Crystal  Space group  Case  Method  Remark  Result  measured
SnSiO4  P-421m  (100) slab, thickness t = 9.1 Å  MACE-MPA-0 (machine-learned potential)  -  specific surface energy 0.84 J m-2  -
ZnSiN2  R3m  -  PET-OMat-S (machine-learned potential)  -  average volume per atom 10.8 Å³/atom  -
r-BN  R3m  -  r2SCAN+rVV10  -  average volume per atom 8.7 Å³/atom  BN (F-43m): volume = 5.91 Å³/atom (diffraction)
Ni2SrGe2  I4/mmm  -  PBE  -  lattice parameter a 4.194 angstrom; unit-cell edge length c 10.33 angstrom; density ρ 6.405 g/cm³; nearest-neighbor distance averaged over all atoms 2.566 angstrom; closest atom–atom distance 2.382 angstrom  a = 4.181, c = 10.251 Å (powder XRD)
α-cristobalite SiO2  P41212  -  PBEsol  -  average volume per atom 14.8 Å³/atom  volume = 14.40 Å³/atom (338 K, diffraction)
Cd2SrP2  P-3m1  -  HSE06@PBE  -  theoretical bandgap 1.38 eV  band gap = 1.29 eV (a direct gap, at 298 K, by photoluminescence, on a powder)
InGaSc2Al2N6  Cm  -  PBEsol  -  effective mass of electrons 0.30 m0  -
ZnMgO2  R-3m  neutral point defect V_Zn, biaxially strained by -3% in the (0001) plane ({111} in cubic notation), cell of 28 atoms, elemental reference states  SevenNet-l3i5 (machine-learned potential)  -  E_form 3.80 eV  -
GaIn3TeSe3  P3m1  point defect Bi_Se (site 3 of 3), on 1 of 12 sublattice sites  PBE+D3(BJ)  -  lattice parameter a 4.074 angstrom; unit-cell edge length c 16.51 angstrom; ⟨d_NN⟩ (dopant site, 3-fold coordination) 2.849 angstrom; ΔV/V (per-atom volumes) 1.504 %  -
BiTaS2Se2  Cm  sheet, 2 layers  PBE+D3(BJ)  -  workfunction 5.53 eV  -
HgGa  P213  (001) slab, thickness t = 5.7 Å  PBE  -  nearest-neighbor distance averaged over all atoms 2.830 angstrom; vertical distance between the film's topmost and bottommost nuclei 3.198 angstrom; closest atom–atom distance 2.814 angstrom  -
MoTaTi2Si4  Pmm2  -  PBE  -  average DOS within approximately ±0.4 eV of the Fermi level 0.511 states/eV per atom  -
Ti2Zr2HfN5  R-3m  -  revPBE  doubtful: it includes the strain energy of another functional's geometry  E_f -1.74 eV per atom  -
Ga2PAs  R3m  -  LDA  -  lattice parameter a 3.887 angstrom; unit-cell edge length c 38.08 angstrom; density ρ 4.906 g/cm³; nearest-neighbor distance averaged over all atoms 2.363 angstrom; closest atom–atom distance 2.334 angstrom  -
Heusler Zn2AgAu  -  (110) slab, thickness t = 4.4 Å  r2SCAN+rVV10  -  average DOS within approximately ±0.2 eV of the Fermi level 0.527 states/eV per atom  -
HgCd4Te5  Imm2  (100) slab, thickness t = 4.7 Å  PBE  -  specific surface energy 0.15 J m-2  -
Au8NaK3  P3m1  -  PET-MAD-S 1.6 (machine-learned potential)  -  average volume per atom 22.3 Å³/atom  -
WVN2  P63/mmc  neutral B interstitial, 32-atom cell, from the pure elements  PBE  -  E_form 3.84 eV  -
GaAlSc2Mg2O8  Pm  -  PBEsol  -  average distance between Ga and its 5 nearest neighbours 1.926 angstrom; average distance between Al and its 5 nearest neighbours 1.864 angstrom  -
Cu5Zn2  R-3m  (11-20) surface, 5.3 Å film  PET-OMat-S (machine-learned potential)  -  specific surface energy 1.38 J m-2  -
Ag2BaAs2  I4/mmm  (100) slab, thickness t = 9.0 Å  PBE  -  workfunction 3.09 eV  -
ZnMg5O6  Cm  neutral point defect V_Mg (site 5 of 5), 36-atom supercell  r2SCAN  -  total magnetization of the cell 2 Bohr magnetons; largest single-site spin moment (m_max) 0.183 Bohr magnetons  -
Zn3SSe2  Cmc21  (100) slab, thickness t = 17.6 Å  PBEsol  -  E_vac − E_VBM 5.80 eV  -
Mo2ReO9  P-3m1  -  MACE-MPA-0 (machine-learned potential)  -  average volume per atom 14.1 Å³/atom  -